Calculated properties

In the lab, MoCo2B4 (Immm) shows a = 3.013, b = 3.072, c = 12.524 Å (single crystal, 293 K, single-crystal X-ray diffraction, on the paper's own axes). We ran GGA-PBEsol on MoCo2B4 (#71) (+3% biaxial strain in the (010) plane) and found that its lattice constant a is 3.097 Å, its lattice constant b is 2.969 Å, its lattice constant c is 12.73 Å, its density is 7.291 g/cm³, its mean distance to the nearest neighbour is 1.969 Å and its shortest distance from B to its first shell of neighbours is 1.836 Å.